DFT results

[r2SCAN meta-GGA] Pt4Au5P in P-42m: volume = 16.7 A^3/atom
[r2SCAN+rVV10] CoRhSbAs3 in P21/c, NSP calculation: volume = 17.5 A^3/atom
[r2SCAN+rVV10] CdAlGeAs3 in Cc: volume = 24.1 A^3/atom
[r2SCAN+rVV10] AgMo(PO4)F2 in P21/c: volume = 12.6 A^3/atom
[r2SCAN+rVV10] NiHfSe4 in P2, NSP calculation: volume = 21.1 A^3/atom
[r2SCAN meta-GGA] Sr9Mo7O24 in R-3: volume = 13.1 A^3/atom
[r2SCAN+rVV10] Ta2Te5 in P21/m: volume = 27.4 A^3/atom
[r2SCAN+rVV10] CuSeS3 in P21: volume = 21.0 A^3/atom
[r2SCAN+U] CuTiO2 in Pmma: volume = 11.8 A^3/atom
[r2SCAN meta-GGA] Zr2Cr4Si5 in Ibam: volume = 14.1 A^3/atom; vs measured: volume = 13.99 Å³/atom (diffraction)
[r2SCAN+U+rVV10] AlSnNbO6 in P321, NSP calculation: volume = 10.6 A^3/atom
[r2SCAN meta-GGA] V2N in P-3m1: volume = 10.4 A^3/atom
[r2SCAN meta-GGA] Hf3B in P42/n: volume = 17.4 A^3/atom
[r2SCAN meta-GGA] La4GdO7 in R-3m: volume = 16.4 A^3/atom
[r2SCAN meta-GGA] ScRh3Ge in Pnma: volume = 15.2 A^3/atom
[r2SCAN+rVV10] CoSiTe4 in P2/c: volume = 24.4 A^3/atom
[r2SCAN meta-GGA] Ba2SmMgN3 in P3m1: volume = 20.6 A^3/atom
[r2SCAN meta-GGA] Li2Nb3O3 in Amm2: volume = 11.1 A^3/atom
[r2SCAN meta-GGA] TiNiPd6Te in I4/mmm: volume = 15.6 A^3/atom
[r2SCAN+U] AgFeF5 in C2/c: volume = 14.2 A^3/atom
[r2SCAN+U] CuNiCoFeO4 in Pbca: volume = 10.4 A^3/atom
[r2SCAN+U+rVV10] CrC3O6 in C2/c: volume = 13.2 A^3/atom
[r2SCAN meta-GGA] Gd3Nb4O3 in P21/m: volume = 16.0 A^3/atom
[r2SCAN meta-GGA] Sr3YGaN4 in P-1, no spin: volume = 17.2 A^3/atom
[r2SCAN meta-GGA] BaZn3O4 in I-42m: volume = 13.8 A^3/atom
[r2SCAN meta-GGA] NaC2O2 in P21/c: volume = 12.1 A^3/atom
[r2SCAN meta-GGA] TiRu3B2 in P3m1: volume = 11.2 A^3/atom
[r2SCAN+rVV10] Cu3Ga2Sb3 in P3: volume = 23.2 A^3/atom
[r2SCAN meta-GGA] MnTiTe2 in R-3m: volume = 24.7 A^3/atom
[r2SCAN meta-GGA] Ba6Si in R-3: volume = 62.6 A^3/atom
[r2SCAN+U+rVV10] FeGeF7 in Pnna: volume = 13.2 A^3/atom
[r2SCAN+U] Li7Mn9Rh7O32 in P1: volume = 10.4 A^3/atom